Task: estimate the PET-OMAD-S (machine-learned potential) result for scandium indium aluminum nitride (Sc3In2AlN6) (P2/m, no. 10).
Answer: G_VRH 129.2 GPa, E_VRH 317.9 GPa, Poisson's ratio (Voigt–Reuss–Hill average) 0.230, polycrystalline longitudinal elastic wave velocity v_l 7.911 km/s, polycrystalline transverse sound velocity 4.684 km/s and elastic Debye temperature θ_D 691.0 K

Task: estimate the PET-MAD-S 1.6+D3(BJ) (machine-learned potential) result for CaAlSbO (P6_3mc, no. 186).
Answer: G_VRH 37.17 GPa, E_VRH 93.03 GPa, elastic stiffness coefficient c11 118.3 GPa, elastic stiffness coefficient c12 43.15 GPa, elastic stiffness coefficient c13 35.09 GPa and elastic stiffness coefficient c33 101.2 GPa

Task: estimate the GGA-PBEsol result for silver tin chloride (AgSnCl3) (P1, no. 1).
Answer: G_VRH 2.84 GPa, E_VRH 7.99 GPa, Poisson's ratio (Voigt–Reuss–Hill average) 0.406, polycrystalline longitudinal elastic wave velocity v_l 2.224 km/s and polycrystalline transverse sound velocity 0.884 km/s

Q: What does BEEF-vdW give for Rb2CdF2Br2 (I4/mmm, no. 139)?
A: The G_VRH is 9.89 GPa, the E_VRH is 25.46 GPa, the elastic stiffness coefficient c11 is 39.65 GPa, the elastic stiffness coefficient c12 is 21.81 GPa and the elastic stiffness coefficient c13 is 7.86 GPa.

Q: What does MACE-MPA-0 (machine-learned potential) give for magnesium lithium tin sulfide (MgLi2SnS4) (I-42m, no. 121)?
A: The G_VRH is 18.51 GPa, the E_VRH is 47.55 GPa, the elastic stiffness coefficient c11 is 53.76 GPa, the elastic stiffness coefficient c12 is 34.95 GPa, the elastic stiffness coefficient c13 is 27.81 GPa and the elastic stiffness coefficient c33 is 45.86 GPa.

Task: estimate the MACE-MPA-0 (machine-learned potential) result for magnesium tin oxide (Mg6SnO8) (Fm-3m, no. 225).
Answer: G_VRH 81.56 GPa, E_VRH 201.7 GPa, elastic stiffness coefficient c11 200.9 GPa, elastic stiffness coefficient c12 90.99 GPa, elastic stiffness coefficient c44 106.3 GPa and Poisson's ratio (Voigt–Reuss–Hill average) 0.237

Q: What does SevenNet-0 (machine-learned potential) give for Au2ZnGeS3Te (Cm) (remark: doubtful: it relaxed to a cell whose proportions differ from the given one's by over 8%)?
A: The G_VRH is 6.23 GPa, the E_VRH is 16.96 GPa, the Poisson's ratio (Voigt–Reuss–Hill average) is 0.360, the polycrystalline longitudinal elastic wave velocity v_l is 2.155 km/s, the polycrystalline transverse sound velocity is 1.007 km/s and the elastic Debye temperature θ_D is 114.6 K.

Q: What does SevenNet-l3i5 (machine-learned potential) give for In3Ga3As2Sb4 (P3m1, no. 156)?
A: The G_VRH is 16.37 GPa, the E_VRH is 42.73 GPa, the elastic stiffness coefficient c11 is 59.41 GPa, the elastic stiffness coefficient c12 is 25.67 GPa, the elastic stiffness coefficient c13 is 23.13 GPa and the elastic stiffness coefficient c33 is 67.05 GPa.

Task: estimate the PET-OMAD-S (machine-learned potential) result for yttrium zinc copper silicide (YZnCuSi2) (I-4m2, no. 119).
Answer: G_VRH 51.31 GPa, E_VRH 132.1 GPa, elastic stiffness coefficient c11 179.9 GPa, elastic stiffness coefficient c12 50.09 GPa, elastic stiffness coefficient c13 73.74 GPa and elastic stiffness coefficient c33 176.0 GPa

Task: estimate the SevenNet-l3i5 (machine-learned potential) result for SrLaZn2Ga2 intermetallic (P-3m1, no. 164).
Answer: G_VRH 16.78 GPa, E_VRH 44.62 GPa, elastic stiffness coefficient c11 85.80 GPa, elastic stiffness coefficient c12 32.70 GPa, elastic stiffness coefficient c13 36.30 GPa and elastic stiffness coefficient c33 40.96 GPa

Task: estimate the HSE result for Ba2Co2OSe2F2 (I4/mmm).
Answer: G_VRH 34.44 GPa, E_VRH 88.28 GPa, elastic stiffness coefficient c11 123.5 GPa, elastic stiffness coefficient c12 69.40 GPa, elastic stiffness coefficient c13 43.33 GPa and elastic stiffness coefficient c33 77.18 GPa

Task: estimate the GGA-PBEsol result for magnesium mercury telluride (Mg3HgTe4) (P-43m, no. 215).
Answer: G_VRH 12.00 GPa, E_VRH 32.54 GPa, elastic stiffness coefficient c11 47.21 GPa, elastic stiffness coefficient c12 32.71 GPa and elastic stiffness coefficient c44 16.82 GPa

Q: What does rVV10 give for HfZrSe2Te2 (P-6m2, no. 187)?
A: The G_VRH is 11.91 GPa, the E_VRH is 32.04 GPa, the elastic stiffness coefficient c11 is 82.23 GPa, the elastic stiffness coefficient c12 is 34.65 GPa, the elastic stiffness coefficient c13 is 15.05 GPa and the elastic stiffness coefficient c33 is 41.53 GPa.

Q: What does HSE give for nickel indium nitride (Ni6In2N) (Fm-3m, no. 225)?
A: The G_VRH is 55.83 GPa, the E_VRH is 150.3 GPa, the elastic stiffness coefficient c11 is 206.3 GPa, the elastic stiffness coefficient c12 is 141.6 GPa, the elastic stiffness coefficient c44 is 80.44 GPa and the Poisson's ratio (Voigt–Reuss–Hill average) is 0.346.

Task: estimate the MACE-MPA-0 (machine-learned potential) result for cesium calcium indium chloride (CsCa2InCl6) (R3, no. 146).
Answer: G_VRH 9.55 GPa, E_VRH 25.10 GPa, elastic stiffness coefficient c11 35.60 GPa, elastic stiffness coefficient c12 18.61 GPa, elastic stiffness coefficient c13 16.36 GPa and elastic stiffness coefficient c33 29.58 GPa

Q: What does GGA-PBEsol give for fluorite cadmium(II) fluoride (Fm-3m, no. 225)?
A: The G_VRH is 31.68 GPa, the E_VRH is 86.68 GPa, the elastic stiffness coefficient c11 is 181.8 GPa, the elastic stiffness coefficient c12 is 73.52 GPa, the elastic stiffness coefficient c44 is 21.78 GPa and the largest normal-mode wavenumber at the simulation cell's Brillouin-zone center is 395.5 cm⁻¹.
Experiment gives it a shear modulus of 33 GPa, a C11 of 184 GPa (fluorite, single crystal, 295 K), a C12 of 66.2 GPa (fluorite, single crystal, 295 K) and a C44 of 21.8 GPa.